{"formula": "SnHfS4", "sg": "Cmmm", "case": "-1% (001) biaxial strain", "xc": "GGA-PBE", "a-axis length [Å]": 8.473, "cell parameter along the b axis [Å]": 8.624, "length of lattice vector c [Å]": 3.794, "theoretical density [g/cm3]": 5.096, "average nearest-neighbor distance [Å]": 2.524, "shortest Hf–neighbor distance in the first coordination shell [Å]": 2.515}
{"formula": "C", "sg": "Fd-3m", "case": "+1% biaxial strain in the (111) plane", "measured": "unstrained C (cubic (diamond), Fd-3m): a = 3.568 Å; unstrained C (cubic, Fd-3m): density = 3.51 g/cm³", "xc": "GGA-PBEsol", "a-axis length [Å]": 3.579, "theoretical density [g/cm3]": 3.480, "average nearest-neighbor distance [Å]": 1.540, "shortest C–neighbor distance in the first coordination shell [Å]": 1.540, "largest C–ligand distance in the first coordination shell [Å]": 1.553, "lattice strain Δd/d0 of the (111) planes [%]": -0.108}
{"formula": "matlockite (PbFCl)", "case": "6 GPa", "measured": "PbFCl (matlockite, P4/nmm) at ambient pressure: a = 4.106, c = 7.23 Å; PbFCl (matlockite, P4/nmm) at ambient pressure: density = 7.12 g/cm³ (specific gravity)", "xc": "GGA-PBEsol", "a-axis length [Å]": 3.963, "length of lattice vector c [Å]": 6.962, "theoretical density [g/cm3]": 7.948, "average nearest-neighbor distance [Å]": 2.641, "shortest Pb–neighbor distance in the first coordination shell [Å]": 2.474, "largest Pb–ligand distance in the first coordination shell [Å]": 2.474}
{"formula": "Sr2HfZrO6", "sg": "P4/mcc", "case": "-0.75% biaxial strain in the (001) plane", "xc": "GGA-PBE", "a-axis length [Å]": 5.756, "length of lattice vector c [Å]": 8.405, "theoretical density [g/cm3]": 6.452, "average nearest-neighbor distance [Å]": 2.195, "shortest Zr–neighbor distance in the first coordination shell [Å]": 2.096, "largest Zr–ligand distance in the first coordination shell [Å]": 2.101}
{"formula": "HfW3Mo2N6", "sg": "P-3m1", "xc": "GGA-PBEsol", "a-axis length [Å]": 2.855, "length of lattice vector c [Å]": 17.22, "theoretical density [g/cm3]": 13.74, "average nearest-neighbor distance [Å]": 2.175, "shortest Hf–neighbor distance in the first coordination shell [Å]": 2.256, "largest Hf–ligand distance in the first coordination shell [Å]": 2.256}
{"formula": "Bi4CdZnO12", "sg": "Pm", "case": "+0.8% (100) biaxial strain", "xc": "GGA-PBE", "a-axis length [Å]": 5.491, "cell parameter along the b axis [Å]": 8.129, "length of lattice vector c [Å]": 5.898, "theoretical density [g/cm3]": 7.605, "average nearest-neighbor distance [Å]": 2.135, "shortest Zn–neighbor distance in the first coordination shell [Å]": 2.077}
{"formula": "In2PSb", "sg": "P3m1", "xc": "GGA-PBE", "a-axis length [Å]": 4.440, "length of lattice vector c [Å]": 7.333, "theoretical density [g/cm3]": 5.073, "average nearest-neighbor distance [Å]": 2.662}
{"formula": "Sn2SiGe3", "sg": "Cm", "xc": "r²SCAN", "a-axis length [Å]": 15.64, "cell parameter along the b axis [Å]": 4.170, "length of lattice vector c [Å]": 9.972, "theoretical density [g/cm3]": 5.136, "average nearest-neighbor distance [Å]": 2.503, "conventional-cell β [°]": 106.0}
{"formula": "Ga4P2AsSb", "sg": "Cm", "xc": "GGA-PBEsol", "a-axis length [Å]": 13.29, "cell parameter along the b axis [Å]": 4.005, "length of lattice vector c [Å]": 6.930, "theoretical density [g/cm3]": 4.915, "average nearest-neighbor distance [Å]": 2.402, "conventional-cell β [°]": 100.1}
{"formula": "tetragonal Ru2Sr3O7", "case": "uniaxial strain ε = -1.5% along [110]", "measured": "unstrained Ru2Sr3O7 (I4/mmm): a = 3.887, c = 20.732 Å (295 K, powder X-ray diffraction)", "xc": "GGA-PBE", "a-axis length [Å]": 3.954, "length of lattice vector c [Å]": 20.54, "theoretical density [g/cm3]": 5.969, "average nearest-neighbor distance [Å]": 2.133, "shortest Sr–neighbor distance in the first coordination shell [Å]": 2.464, "largest Sr–ligand distance in the first coordination shell [Å]": 2.835}
{"formula": "ZnSiO3", "sg": "Ibam", "case": "-1.5% biaxial strain in the (001) plane", "measured": "unstrained ZnSiO3 (amorphous): density = 3.86 g/cm³ (glass)", "xc": "GGA-PBEsol", "a-axis length [Å]": 9.231, "cell parameter along the b axis [Å]": 10.79, "length of lattice vector c [Å]": 5.494, "theoretical density [g/cm3]": 3.435, "average nearest-neighbor distance [Å]": 1.697, "shortest O–neighbor distance in the first coordination shell [Å]": 1.636}
{"formula": "MnSiO4", "sg": "Cmmm", "case": "+1% (001) biaxial strain", "xc": "GGA-PBE", "a-axis length [Å]": 6.225, "cell parameter along the b axis [Å]": 6.247, "length of lattice vector c [Å]": 2.741, "theoretical density [g/cm3]": 4.582, "average nearest-neighbor distance [Å]": 1.822, "shortest Mn–neighbor distance in the first coordination shell [Å]": 1.873}
{"formula": "AlGa2ScN4", "sg": "P3m1", "case": "+2.4% (0001) biaxial strain", "xc": "GGA-PBE", "a-axis length [Å]": 3.344, "length of lattice vector c [Å]": 10.38, "theoretical density [g/cm3]": 4.416, "average nearest-neighbor distance [Å]": 1.978, "shortest N–neighbor distance in the first coordination shell [Å]": 1.889, "largest N–ligand distance in the first coordination shell [Å]": 2.152}
{"formula": "FeB-type HfSi", "case": "-3% (001) biaxial strain", "measured": "HfSi (Pnma): a = 6.889, b = 3.772, c = 5.223 Å (diffraction, on the paper's own axes); unstrained HfSi (FeB type, Pnma): density = 10.27 g/cm³", "xc": "GGA-PBE", "a-axis length [Å]": 6.690, "cell parameter along the b axis [Å]": 3.678, "length of lattice vector c [Å]": 5.333, "theoretical density [g/cm3]": 10.46, "average nearest-neighbor distance [Å]": 2.536, "shortest Si–neighbor distance in the first coordination shell [Å]": 2.423}
{"formula": "Zn2GaAl3O8", "sg": "Cm", "case": "-3% biaxial strain in the (010) plane", "xc": "LDA", "a-axis length [Å]": 16.44, "cell parameter along the b axis [Å]": 3.171, "length of lattice vector c [Å]": 5.150, "theoretical density [g/cm3]": 5.091, "average nearest-neighbor distance [Å]": 1.857, "shortest Ga–neighbor distance in the first coordination shell [Å]": 1.804}
{"formula": "CrB-type MoB", "measured": "a = 3.142, b = 8.496, c = 3.072 Å (on the paper's own axes), density = 8.4 g/cm³ (β)", "xc": "r²SCAN", "a-axis length [Å]": 3.150, "cell parameter along the b axis [Å]": 8.507, "length of lattice vector c [Å]": 3.085, "theoretical density [g/cm3]": 8.580, "average nearest-neighbor distance [Å]": 2.083}
{"formula": "WSnS3Se", "sg": "P3m1", "case": "+1% biaxial strain in the (0001) plane", "xc": "PBE+D3(BJ)", "a-axis length [Å]": 3.389, "length of lattice vector c [Å]": 12.37, "theoretical density [g/cm3]": 6.447, "average nearest-neighbor distance [Å]": 2.537, "shortest W–neighbor distance in the first coordination shell [Å]": 2.464, "largest W–ligand distance in the first coordination shell [Å]": 2.465}
{"formula": "ZrSnS3Se", "sg": "P3m1", "xc": "r2SCAN+D3(BJ)", "a-axis length [Å]": 3.695, "length of lattice vector c [Å]": 12.02, "theoretical density [g/cm3]": 4.500, "average nearest-neighbor distance [Å]": 2.588, "shortest Sn–neighbor distance in the first coordination shell [Å]": 2.578, "largest Sn–ligand distance in the first coordination shell [Å]": 2.579}
{"formula": "ZrTiSi4", "sg": "Amm2", "xc": "GGA-PBE", "a-axis length [Å]": 3.627, "cell parameter along the b axis [Å]": 3.622, "length of lattice vector c [Å]": 14.25, "theoretical density [g/cm3]": 4.460, "average nearest-neighbor distance [Å]": 2.544}
{"formula": "InAlGa2O6", "sg": "Cm", "xc": "GGA-PBEsol", "a-axis length [Å]": 12.42, "cell parameter along the b axis [Å]": 3.097, "length of lattice vector c [Å]": 5.922, "theoretical density [g/cm3]": 5.653, "average nearest-neighbor distance [Å]": 1.881, "conventional-cell β [°]": 103.3}
{"formula": "demicheleite-(I) (BiSI)", "measured": "a = 8.513, b = 4.176, c = 10.262 Å (powder X-ray diffraction, on the paper's own axes), density = 6.75 g/cm³ (paraelectric phase I, X-ray density)", "xc": "r2SCAN+D3(BJ)", "a-axis length [Å]": 8.601, "cell parameter along the b axis [Å]": 4.173, "length of lattice vector c [Å]": 10.39, "theoretical density [g/cm3]": 6.551, "average nearest-neighbor distance [Å]": 2.799, "shortest S–neighbor distance in the first coordination shell [Å]": 2.594}
{"formula": "Pb3GeSn2", "sg": "Imm2", "xc": "GGA-PBE", "a-axis length [Å]": 4.684, "cell parameter along the b axis [Å]": 4.750, "length of lattice vector c [Å]": 20.46, "theoretical density [g/cm3]": 6.796, "average nearest-neighbor distance [Å]": 2.870, "shortest Ge–neighbor distance in the first coordination shell [Å]": 2.768}
{"formula": "α-SnO", "sg": "P4/nmm", "case": "+0.8% uniaxial strain along [001]", "measured": "unstrained SnO (tP4, P4/nmm): density = 6.45 g/cm³; unstrained SnO (tetragonal, P4/nmm): a = 3.802, c = 4.836 Å", "xc": "PBE+D3(BJ)", "a-axis length [Å]": 3.836, "length of lattice vector c [Å]": 4.786, "theoretical density [g/cm3]": 6.353, "average nearest-neighbor distance [Å]": 2.244, "shortest Sn–neighbor distance in the first coordination shell [Å]": 2.244, "largest Sn–ligand distance in the first coordination shell [Å]": 2.244}
{"formula": "WVNbO8", "sg": "Cm", "xc": "GGA-PBEsol", "a-axis length [Å]": 20.05, "cell parameter along the b axis [Å]": 3.755, "length of lattice vector c [Å]": 3.880, "theoretical density [g/cm3]": 5.182, "average nearest-neighbor distance [Å]": 1.801, "conventional-cell β [°]": 90.50}
{"formula": "GaAlN2", "sg": "R3m", "case": "at 3 GPa", "xc": "GGA-PBEsol", "a-axis length [Å]": 3.123, "length of lattice vector c [Å]": 15.29, "theoretical density [g/cm3]": 4.812, "average nearest-neighbor distance [Å]": 1.896, "average of the 4 shortest interatomic distances from the N site [Å]": 1.912}
{"formula": "Sr2HfTiO6", "sg": "Amm2", "case": "-1.5% uniaxial strain along [010]", "xc": "GGA-PBEsol", "a-axis length [Å]": 7.945, "cell parameter along the b axis [Å]": 5.610, "length of lattice vector c [Å]": 5.765, "theoretical density [g/cm3]": 6.432, "average nearest-neighbor distance [Å]": 2.072, "shortest Sr–neighbor distance in the first coordination shell [Å]": 2.661}
{"formula": "AlCo", "sg": "R-3m", "case": "spin-polarized, FM", "measured": "AlCo (B2, Pm-3m): density = 6.14 g/cm³ (from lattice parameters)", "xc": "GGA-PBE", "a-axis length [Å]": 2.713, "length of lattice vector c [Å]": 11.63, "theoretical density [g/cm3]": 5.773, "average nearest-neighbor distance [Å]": 2.492}
{"formula": "Co3KF10", "sg": "Pma2", "xc": "PBE+U", "a-axis length [Å]": 7.575, "cell parameter along the b axis [Å]": 6.446, "length of lattice vector c [Å]": 7.203}
{"formula": "AlGaAsSb", "sg": "R3m", "case": "-2% (0001) biaxial strain", "xc": "GGA-PBE", "a-axis length [Å]": 4.162, "length of lattice vector c [Å]": 20.97, "theoretical density [g/cm3]": 4.647, "average nearest-neighbor distance [Å]": 2.527, "shortest Ga–neighbor distance in the first coordination shell [Å]": 2.532, "largest Ga–ligand distance in the first coordination shell [Å]": 2.681}
{"formula": "Si7C", "sg": "Amm2", "case": "-2.4% (001) biaxial strain", "xc": "r²SCAN", "a-axis length [Å]": 3.556, "cell parameter along the b axis [Å]": 7.178, "length of lattice vector c [Å]": 10.57, "theoretical density [g/cm3]": 2.567, "average nearest-neighbor distance [Å]": 2.123, "shortest Si–neighbor distance in the first coordination shell [Å]": 1.977}
{"formula": "MoTa", "sg": "Cmmm", "xc": "GGA-PBEsol", "a-axis length [Å]": 3.199, "cell parameter along the b axis [Å]": 4.606, "length of lattice vector c [Å]": 4.443, "theoretical density [g/cm3]": 14.05, "average nearest-neighbor distance [Å]": 2.737}
{"formula": "Ba2SnTiO6", "sg": "Amm2", "xc": "r²SCAN", "a-axis length [Å]": 8.082, "cell parameter along the b axis [Å]": 5.797, "length of lattice vector c [Å]": 5.819, "theoretical density [g/cm3]": 6.544, "average nearest-neighbor distance [Å]": 2.131}